Simulation summary

| Crystal | Symmetry | System | Functional | Remark | Result | measured |
|---|---|---|---|---|---|---|
| Li₃Pr₂(BO₃)₃(100) | P2₁/c, #14 | different surface termination | DFT-r2SCAN | - | surface formation energy 0.92 J/m2 | - |
| K2Tl2V2O7 | P-3m1 | - | DFT-r2SCAN | - | enthalpy of formation -2.20 eV atom⁻¹ | - |
| La2ZrS5 | Pnma | - | r²SCAN+rVV10 | - | magnetic moment per atom 0.00 μB/atom | - |
| LaMoN3 | R3c | - | DFT-r2SCAN | - | volumetric mass density 7.00 g/cc; ΔE vs. competing phases -7 meV per atom; cohesive energy per atom 5.88 eV atom⁻¹ | - |
| Ta₂CoIr₃ | I4₁md, #109 | - | DFT-r2SCAN | - | volumetric mass density 18.84 g/cc; ΔE vs. competing phases -1 meV per atom; cohesive energy per atom 7.58 eV atom⁻¹; Fermi-level density of states 0.42 per eV per atom | - |
| scheelite-type gadolinium arsenate | - | - | DFT-r2SCAN | - | bulk modulus 155 GPa | - |
| RbSr₃Cu₁₁AuO₁₆ | Cm, #8 | - | DFT-HSE06 | - | calculated E_g^dir 2.85 eV; volumetric mass density 5.42 g/cc; ΔE vs. competing phases 31 meV per atom | - |
| MgAl2Te4 | R-3m | pH: 7 | a Pourbaix diagram (r²SCAN+rVV10, with tabulated energies of ions and oxides) | - | aqueous decomposition free energy ΔG_pbx at 1.23 V and pH 7 4.64 eV atom⁻¹; dissolved plus gaseous atom fraction on an O- and H-free basis (pH = 7, E = 1.23 V) 71 %; volume of oxygen-bearing solid decomposition products relative to the original volume at 1.23 V and pH 7 0.4 | - |
| Cu₆GaGe(010) | Pmm2, #25 | - | DFT-r2SCAN | - | vacuum work function 4.60 eV | - |
| Ba₃SrAg₈Si₄S₁₆(001) | P222, #16 | - | r²SCAN+rVV10 | - | surface formation energy 1.14 J/m2 | - |
| NaSiTe₂ | P4̄2₁c, #114 | - | r²SCAN+rVV10 | - | volumetric mass density 3.83 g/cc; ΔE vs. competing phases 74 meV per atom; cohesive energy per atom 3.20 eV atom⁻¹ | - |
| CdNi₂O₄(001) | I4₁/amd, #141 | - | DFT-r2SCAN | may be polar | surface formation energy 1.05 J/m2 | - |
| diboron tetrafluoride | P2₁/c, #14 | - | DFT-r2SCAN | - | electronic contribution to the dielectric constant from r2SCAN 1.92 | - |
| Rh₂SnTe(001) | P2₁/m, #11 | - | DFT-r2SCAN | - | r²SCAN adsorption energy E_ads of molecularly adsorbed H₂ -0.45 eV | - |
| TaRu7 | P-6m2 | - | DFT-r2SCAN | - | shear modulus 162 GPa; tensile modulus 415 GPa | - |
| Na₂ZnSe₂(010) | Ibam, #72 | - | DFT-r2SCAN | - | surface formation energy 0.28 J/m2 | - |
| Ba₅SiB₂N₆(112) | Imm2, #44 | - | r²SCAN+rVV10 | perhaps lowered by a distortion | surface formation energy 0.83 J/m2 | - |
| Cs₂La₂S₃ | P3̄m1, #164 | - | rev-vdW-DF2 | - | magnetic moment per atom 0.00 μB/atom | - |
| K₂Ba₂Te₃ | P4/nmm, #129 | - | r²SCAN+rVV10 | - | enthalpy of formation -1.67 eV atom⁻¹ | - |
| La₂Hf₃N₆ | C2/m, #12 | - | DFT-r2SCAN | - | bulk modulus 171 GPa | - |
| Ba₉Ca₃La₄Fe₈O₃₀ | P1, #1 | - | r²SCAN+U | - | shear modulus 50 GPa; tensile modulus 128 GPa | - |
| BaNd2PdO5 | P4/mbm | - | r²SCAN+rVV10 | - | volume per atom 14.9 Å³/atom | volume = 14.88 Å³/atom (diffraction) |
| CsTa₁₄W₂₀Sb₄ | P4/mmm, #123 | - | DFT-r2SCAN | - | calculated bandgap 0.00 eV | - |
| MnNiP | Pnma, #62 | - | DFT-r2SCAN | - | bulk modulus 138 GPa | - |
| Tm₃Rh₂Ge₂ | Pbcm, #57 | - | DFT-r2SCAN | 4f moments left out | magnetic moment per atom 0.00 μB/atom | - |
| Th3Ge5 | P-62m | - | DFT-r2SCAN | - | volume per atom 23.3 Å³/atom | - |
| YGeTe | P4/nmm | - | DFT-r2SCAN | - | bulk modulus 60 GPa | - |
| NaMnTe₂ | P3̄m1, #164 | - | DFT-r2SCAN | the magnetic order is undecided | largest local moment 4.16 Bohr magnetons; saturation magnetisation μ_0M_s 0.43 T; magnitude of the spin polarization at the Fermi level 99 %; magnetic energy difference ΔE = E_other − E_FM (lowest-energy other order) 3.5 meV per magnetic atom | - |
| RhIr₃P₂(001) | I4₁md, #109 | - | DFT-r2SCAN | - | surface formation energy 1.99 J/m2 | - |
| Sn5Ge | P42/n | - | DFT-HSE06 | - | calculated bandgap 0.13 eV | - |
| Lu₂GeO₅ | C2/c, #15 | - | the study of doping limits (r²SCAN, against HSE06's band edges) | - | upper limit of the Fermi level under n-type doping, measured down from the CBM 1.06 eV | - |
| Lu₁₅TaW₇TcO₄₈ | P1, #1 | - | DFT-HSE06 | - | calculated bandgap 3.09 eV | - |